First-principles data

monoclinic TlGeTaO₅ [C2/c, monoclinic] was studied in DFT-HSE06, where its calculated bandgap equals 2.72 eV. Within DFT-HSE06, cubic SmY₃O₆ [Ia3̄, cubic] (remark: 4f levels left out) is found to have a calculated bandgap of 5.55 eV. tetragonal CeBiNTe₂ [P4/nmm, tetragonal] was studied in DFT-HSE06, where its calculated bandgap equals 0.80 eV. Within DFT-HSE06, tetragonal Ba₄Bi₂Te [I4̄2d, tetragonal] is found to have a calculated bandgap of 1.45 eV. Within r2SCAN+rVV10, tetragonal CsGaTe₂ [I4/mcm, tetragonal] is found to have a calculated bandgap of 1.24 eV. Within DFT-r2SCAN, rhombohedral Sr₄Ti₃Nb₂O₁₅ [R3̄m, rhombohedral] is found to have a calculated bandgap of 2.12 eV. rhombohedral Pt₄Hf₃S₁₄ [R3̄, rhombohedral] was studied in G0W0 with spin-orbit coupling, where its calculated bandgap equals 1.90 eV. orthorhombic NaLiCa₄Sb₂O₂ [Pmm2, orthorhombic] was studied in DFT-HSE06, where its calculated bandgap equals 1.56 eV. Within DFT-HSE06, hexagonal WO₃ (tungstia) [P6₃/m, hexagonal] is found to have a calculated bandgap of 4.86 eV. In experiments on WO3 (P21/c), the band gap is 2.8 eV (n-type). Within DFT-r2SCAN, orthorhombic Mg₆NbO₈ [Pmma, orthorhombic] is found to have a calculated bandgap of 0.73 eV. tetragonal HfNb₃Zn [I4mm, tetragonal] was studied in DFT-r2SCAN, where its calculated bandgap equals 0.00 eV. 4H-germanium was studied in DFT-HSE06, where its calculated bandgap equals 0.55 eV. A-site-ordered spinel CuInCr₄S₈ was studied in DFT-HSE06, where its calculated bandgap equals 1.84 eV. monoclinic BS (boron monosulfide) [C2/m, monoclinic] was studied in DFT-HSE06, where its calculated bandgap equals 3.31 eV. Experiment gives BS (rhombohedral (r-BS), R-3m) an optical gap of 3.1 eV (powder, absorption onset at 400 nm, p-type, UV-vis absorption). Within DFT-HSE06, rhombohedral Sr₂GaSbO₆ [R3̄, rhombohedral] is found to have a calculated bandgap of 3.33 eV. Experiment gives Sr2GaSbO6 (B-site ordered tetragonal double perovskite, I4/m) a band gap of 3.83 eV (powder, 300 K, diffuse reflectance). Within DFT-HSE06, MgZrN2 [R-3m] is found to have a calculated bandgap of 2.08 eV. hexagonal LuSe (lutetium monoselenide) [P6̄m2, hexagonal] was studied in DFT-PBEsol, where its calculated bandgap equals 0.00 eV. Within DFT-HSE06, rhombohedral BaIn₂P₂ [R3̄m, rhombohedral] is found to have a calculated bandgap of 0.70 eV. Within r2SCAN+rVV10, monoclinic Sn₃TeSe₂ [P2₁/c, monoclinic] is found to have a calculated bandgap of 0.77 eV. orthorhombic Bi₂O₃ (bismuth sesquioxide) [Pbca, orthorhombic] was studied in DD-RSH-CAM with spin-orbit coupling, where its calculated bandgap equals 3.69 eV. Experiment gives Bi2O3 (phase not stated) a band gap of 2.8 eV (n-type electrode). rhombohedral In₃SnO₆ [R3̄, rhombohedral] was studied in DFT-r2SCAN, where its calculated bandgap equals 0.93 eV. Within DFT-HSE06, tetragonal AgAl₃As₂Te₂ [P4̄m2, tetragonal] is found to have a calculated bandgap of 1.53 eV. MgPtBe2 [Cmcm] was studied in DFT-PBEsol, where its calculated bandgap equals 0.00 eV. orthorhombic LuPd₂Ag₂ [Cmmm, orthorhombic] was studied in DFT-PBEsol, where its calculated bandgap equals 0.00 eV. Within DFT-HSE06, gamma-aluminium oxide hydroxide [Cmc2₁, orthorhombic] is found to have a calculated bandgap of 7.24 eV. CuAu-ordered Ga2AsP [P-4m2] was studied in G0W0 with spin-orbit coupling, where its calculated bandgap equals 1.97 eV. In the lab, GaP0.5As0.5 (alloy, F-43m) shows a band gap of 2.05 eV. Al2O3 [Pbcn] was studied in DD-RSH-CAM, where its calculated bandgap equals 9.33 eV. As measured, Al2O3 (α (sapphire), R-3c) has a band gap of 8.8 eV. tetragonal HgAl₂S₄ [I4̄, tetragonal] was studied in DFT-HSE06, where its calculated bandgap equals 3.15 eV. Within r2SCANh, Rb4Hf4Ge3O16 [R3m] is found to have a calculated bandgap of 4.35 eV. Within DFT-HSE06, orthorhombic Si₁₆BC₁₄N [Pmm2, orthorhombic] is found to have a calculated bandgap of 1.27 eV. Within r2SCAN+rVV10, InGaAl2Sb4 [I-4] is found to have a calculated bandgap of 0.98 eV. Within DD-r2SCANH with spin-orbit coupling, trigonal BeMoO₄ (beryllium molybdate) [P3₁21, trigonal] is found to have a calculated bandgap of 7.38 eV.